Calculated properties

At the r²SCAN level, Ni (nickel) shows a net magnetization of 0.7 μB/atom. In the lab, it shows a saturation moment per atom of 0.6 μB (fcc).
At the MACE-MPA-0 (machine-learned potential) level, Ta2HfO6 in P-3m1 (remark: doubtful: it relaxed to a cell whose proportions differ from the given one's by over 8%) shows a G_VRH of 75.14 GPa, a VRH-averaged elastic modulus E of 207.7 GPa, an elastic stiffness coefficient c11 of 388.2 GPa, an elastic stiffness coefficient c12 of 218.6 GPa, an elastic stiffness coefficient c13 of 270.6 GPa and an elastic stiffness coefficient c33 of 342.0 GPa.
According to RPBE, Fe (iron) in I4/mmm has a net magnetization of 0.0 μB/atom. When Fe (bct, I4/mmm) is measured, the saturation moment per atom is 2.2 μB (40 K, 0.8 nm film on MgO(001), Au capped, polarised neutron reflection).
According to PBE, δ′-niobium nitride has a polycrystalline transverse sound velocity of 4.723 km/s and a Debye characteristic temperature from elastic data of 704.0 K. Experimentally, NbN (hexagonal epsilon-NbN, P63/mmc) has a transverse speed of sound of 4.91 km/s (ceramic, 300 K, ultrasonic interferometry) and a Debye temperature of 738 K (ceramic, 300 K, from elastic constants, ultrasonic interferometry).
According to PBE, GaIn2ScO6 in P-6m2 (under 6 GPa) has an a-axis lattice constant of 3.392 Å, a cell parameter along the c axis of 12.24 Å, a calculated density of 5.994 g/cc, an average nearest-neighbour interatomic distance of 2.034 Å, a min. In–1NN distance of 2.205 Å and a distance from In to its farthest first-shell neighbor of 2.223 Å.
At the PBEsol+D3(BJ) level, a two-dimensional structure of BN (boron nitride) shows a ΔHf of -1.5 eV per atom.
At the PBEsol level, AlCuLi2As2 in R3m shows an average DOS within approximately ±0.2 eV of the Fermi level of 0.065 states/eV per atom.
According to MACE-MPA-0 (machine-learned potential), Pb3SiGe4 in P3m1 (ε_[1-100] = +1.5%, uniaxial) has a volume per atom of 30 Å³ per atom.
At the PET-OMAD-S (machine-learned potential) level, HgAuAgSiS4 in I-4 shows a ΔHf of -0.3 eV per atom.
According to PBE+D3(BJ), trigonal tellurium has a min. optical phonon freq. at Γ (imag. as negative) of 81.59 1/cm.
At the PBE level, ZrHfO4 in Pnc2 shows a ΔHf of -3.5 eV per atom.
According to PBEsol, Ti4CN3 in R-3m has a volume per atom of 9 Å³ per atom.
At the SevenNet-0 (machine-learned potential) level, Co2VTi in Pmm2 shows a volume per atom of 12 Å³ per atom.
At the WC level, CuNiCo10 in P3m1 shows a net magnetization of 1.4 μB/atom.
According to HSE06, BeHg2S2Se in I-4m2 has a computed lowest direct band-gap energy E_dir of 1.060 eV.
At the PBE level, Li3NaC2O6 in C2/m (under 4 GPa) shows a volume per atom of 10 Å³ per atom.
According to PBE+D3(BJ), Pb2Ba3 in P4_32_12 (remark: doubtful: the gap is so narrow that the bands may be inverted) has an electron band mass of 0.42 m0.
According to PET-MAD-S 1.6 (machine-learned potential), BiCuH4 in R-3m (remark: without LO-TO splitting) has a highest-frequency Γ mode without LO–TO splitting of 1481 1/cm.
According to r²SCAN, a two-dimensional structure of NbSeTe has a min. optical phonon freq. at Γ (imag. as negative) of 104.6 1/cm.
According to PBEsol, YKO2 in R-3m (remark: without LO-TO splitting) has a highest-frequency Γ mode without LO–TO splitting of 470 1/cm.
At the rSCAN level, Cd4SSeTe2 in Pm shows an average DOS within approximately ±0.2 eV of the Fermi level of 0.164 states/eV per atom.
At the HSE06 level, ZrVS4 in P-3m1 shows a net magnetization of 0.2 μB/atom.
According to rev-vdW-DF2, Ti2SSe2Te in P3m1 (+3% biaxial (0001) strain at constant perpendicular cell length) has an average nearest-neighbour interatomic distance of 2.589 Å, a min. Te–1NN distance of 2.826 Å and a distance from Te to its farthest first-shell neighbor of 2.826 Å.
At the PBE+U level, BiCr2FeO8 in P-3m1 shows a volume per atom of 15 Å³ per atom.